With MS2, we obtain for Mg2SiO4 (magnesium orthosilicate) in P-3m1 ((0001)-plane biaxial strain: -1.6%) an average volume per atom of 10 A^3/atom. As measured, unstrained Mg2SiO4 (Pnma) has a volume of 10.34 Å³/atom (diffraction).
Calculations on PbCd3S4 in Pm with DFT (PBEsol) yield a harmonic mean of the directional hole effective masses of 0.843 m0.
Calculations on B2InN4Sc in P3m1 with r2SCAN meta-GGA (remark: without LO-TO splitting) yield a highest-frequency Γ mode without LO–TO splitting of 1194 cm⁻¹.
With MACE-MPA-0 (machine-learned potential), we obtain for bct tin in I4/mmm an elastic tensor component C11 of 43.60 GPa, an elastic tensor component C12 of 52.07 GPa, an elastic tensor component C13 of 48.45 GPa, an elastic tensor component C33 of 61.11 GPa and an elastic tensor component C44 of 11.31 GPa.